Task: estimate the HSE06@PBE result for Ge2SSe (space group Pmn21) (+2.4% shear strain between [100] and [001]).
Answer: calculated band gap 1.47 eV
In experiments on unstrained Ge2SSe (alloy, Pnma), the band gap is 1.38 eV (polarised absorption and photoreflectance).

Q: What does GGA-PBEsol give for Cd2ScAsO6 (space group P4/mmm)?
A: The calculated band gap is 0.00 eV.

Q: What does rev-vdW-DF2 give for TiTe2 (titanium(IV) telluride) (space group P63/mmc)?
A: The shear modulus (Hill average) is 13.76 GPa, the Young's modulus (Hill average) is 36.28 GPa, the elastic constant C11 is 77.46 GPa, the elastic constant C12 is 27.04 GPa, the elastic constant C13 is 15.88 GPa and the elastic constant C33 is 43.02 GPa.

Task: estimate the PBE+D3(BJ) result for Ga6Al2TeSe7 (space group P3m1) (+1% biaxial strain in the (10-10) plane, other dimensions held).
Answer: calculated band gap 0.53 eV

Task: estimate the GGA-PBE result for Na3PS2Se2 (space group Fmm2).
Answer: lattice constant a 9.755 Å, lattice constant b 10.63 Å, lattice constant c 7.327 Å, density 2.814 g/cm³ and mean distance to the nearest neighbour 2.411 Å

Task: estimate the GGA-PBE result for NbTaTe8 (space group P422) (remark: without LO-TO splitting).
Answer: highest zone-center phonon frequency 208 cm⁻¹

Task: estimate the MACE-MPA-0 (machine-learned potential) result for NaLiNi4O6 (space group P-3m1).
Answer: lowest optical phonon at the zone centre (negative if imaginary) 59.08 cm⁻¹

Task: estimate the GGA-PBEsol result for SnHfSi2O8 (space group I-4m2).
Answer: formation energy -2.68 eV per atom

Q: What does GGA-PBEsol give for a nanosheet of Sc2Sb4Te9?
A: The electron affinity is 4.22 eV.

Q: What does GGA-PBE give for IrPdGeSi (space group Pmn21)?
A: The density of states within about 0.2 eV of the Fermi level is 0.186 states/eV per atom.

Q: What does GGA-PBEsol give for Ag2BaSe2 (space group I4/mmm)?
A: The bulk modulus is 57 GPa.

Task: estimate the GGA-PBE result for LiInTe2 (space group P-4m2) (remark: doubtful).
Answer: static dielectric constant 10.7
Experimentally, LiInTe2 (tetragonal, I-42d) has a static permittivity of 7.9.

Q: What does HSE give for SnZrSr2O6 (space group P4/mmm)?
A: The calculated smallest direct gap is 4.441 eV.

Q: What does HSE06@PBE give for alpha-trisilicon tetranitride (space group P31c) (under biaxial strain of +0.5% in the (0001) plane)?
A: The calculated band gap is 6.00 eV.
Experiment gives unstrained Si3N4 (P31c) an optical gap of 5.6 eV (powder, diffuse reflectance edge).

Q: What does GGA-PBEsol give for NiCo2Mo2Si4 (space group P3m1) (under biaxial strain of -3% in the (0001) plane)?
A: The volume is 13.0 Å³ per atom.

Q: What does PBE0@PBE give for SnSi11 (space group Cm)?
A: The calculated band gap is 1.46 eV.